Simulation summary

GLLB-SC gives B-Ta2O5 [C2/c] (+1.2% biaxial strain in the (001) plane) a calculated lowest direct band-gap energy E_dir of 5.671 eV. In experiments on unstrained Ta2O5 (Amm2), the band gap is 4.0 eV (powder, diffuse reflectance).
r2SCAN+D3(BJ) gives GaSbSe2Te [R3m] (remark: doubtful: the gap is so narrow that the bands may be crossed or inverted) a calculated lowest direct band-gap energy E_dir of 0.820 eV.